DFT results

We ran SevenNet-l3i5 (machine-learned potential) on CuZr2 (space group C2/m, monoclinic) (remark: doubtful: it relaxed to a cell whose proportions differ from the given one's by over 8%) and found that its heat of formation is -0.09 eV atom⁻¹. Experiment gives CuZr2 (I4/mmm) a formation enthalpy of -33 kJ/mol (by calorimetry). When a TiGeO4(010) slab (space group Cmmm, orthorhombic) (9.6 Å thick) is calculated with DFT (PBE), the electron affinity (EA) is 6.97 eV. We ran DFT (PBEsol) on NbMo2 (space group P-3m1, trigonal) and found that its heat of formation is -0.09 eV atom⁻¹. We ran PET-OMAD-S (machine-learned potential) on a GaAl2Sb3(100) slab (space group Imm2, orthorhombic) (8.7 Å thick) and found that its surface formation energy is 0.57 J/m2. We ran DFT (PBE) on Ag incorporated on the Mn sublattice in MnAl2O4 spinel (1/8 substitution) and found that its substitutional energy is 3.38 eV. We ran LAK on δ-NbH2 and found that its electronic density of states near the Fermi level (within about 0.4 eV) is 0.353 states/eV per atom. When a 4H hexagonal Ag(0001) slab (7.1 Å thick) is calculated with SCC-DFTB (tight binding), the electronic density of states near the Fermi level (within about 0.2 eV) is 0.370 states/eV per atom. When TaWMoSi6 (space group Fmm2, orthorhombic) is calculated with rSCAN (remark: doubtful: the average over energy may be far from the value at the Fermi level itself, and can even change the other way), the electronic density of states near the Fermi level (within about 0.4 eV) is 0.244 states/eV per atom. We ran PBE+D3(BJ) on Fe incorporated on the Ga sublattice in InGaSe2 (space group P-3m1, trigonal) (biaxial ε∥ = -1.2% on (0001), 25% Fe) (remark: doubtful: the moment doesn't fit the electron count, so bands are partly filled on this k-mesh) and found that its total magnetic moment per cell is 1.969 μ_B and its largest single-site spin moment (m_max) is 1.707 μ_B. We ran DFT (LDA) on a rutile-type SiO2(100) slab (10.5 Å thick) and found that its electron affinity (EA) is 4.37 eV. Experiment gives SiO2 (amorphous) an electron affinity of 0.9 eV (298 K). We ran MACE-MPA-0 (machine-learned potential) on a 2D form of ZrSnSe4 (space group P2/m, monoclinic) (1L nanosheet) (remark: doubtful: it includes the strain energy of another functional's geometry) and found that its heat of formation is -0.80 eV atom⁻¹. When the (101) surface of Hf2N2O (space group I4/mmm) (7.4 Å film) is calculated with HSE06@PBE, the calculated direct gap Eg,dir is 4.240 eV. When Ba2LiOsO6 (space group Fm-3m, cubic) is calculated with DFT (PBE), the largest single-site spin moment (m_max) is 0.236 μ_B. We ran SevenNet-l3i5+D3(BJ) (machine-learned potential) on Hf2TiSiO8 (space group I-4m2, tetragonal) and found that its volume per atom is 11.5 A^3/atom. We ran MACE-MPA-0 (machine-learned potential) on CdPdO2 (space group Pmna) and found that its volume per atom is 14.5 A^3/atom. When the (11-20) surface of wurtzite InSb (space group P63mc) (9.4 Å film) is calculated with DFT (LDA), the electron affinity (EA) is 4.03 eV. As measured, InSb (phase not stated) has an electron affinity of 4.59 eV (77 K).